DFT results

Calculations on CdAl4As4S (Pmn21) (carriers: holes) with HSE06 yield a HSE06 hole effective mass along the lightest direction of 0.26 m_0, a largest eigenvalue of the HSE06 hole effective mass tensor of 12.49 m_0, an assured HSE06 hole DOS effective mass of 0.65 m_0, a hole Fermi surface complexity factor (HSE06) of 1.4, an assured hole Fermi surface complexity factor (HSE06) of 1.4 and a min[E_VB1(k) − E_VB2(k)] for the top two valence bands near the VBM (HSE06) of 0.06 eV.
With r²SCAN, we obtain for the (301) surface plane of tetragonal InAg₄Li₄ (I4/mmm, no. 139) a work function Φ of 3.84 eV.
With r²SCAN, we obtain for orthorhombic Rh₅Fe₂Si (Pbam, no. 55) an average formation energy E_f for a vacancy set of 1.81 eV.
With PBEsol-1/2, we obtain for Sr4Ti3O10 (I4/mmm) a bandgap calculated with the PBEsol-1/2 method of 3.48 eV. Experiment gives Sr4Ti3O10 (I4/mmm) a band gap of 3.39 eV (film, 49.3 nm, in the basal plane, ellipsometry and reflectivity).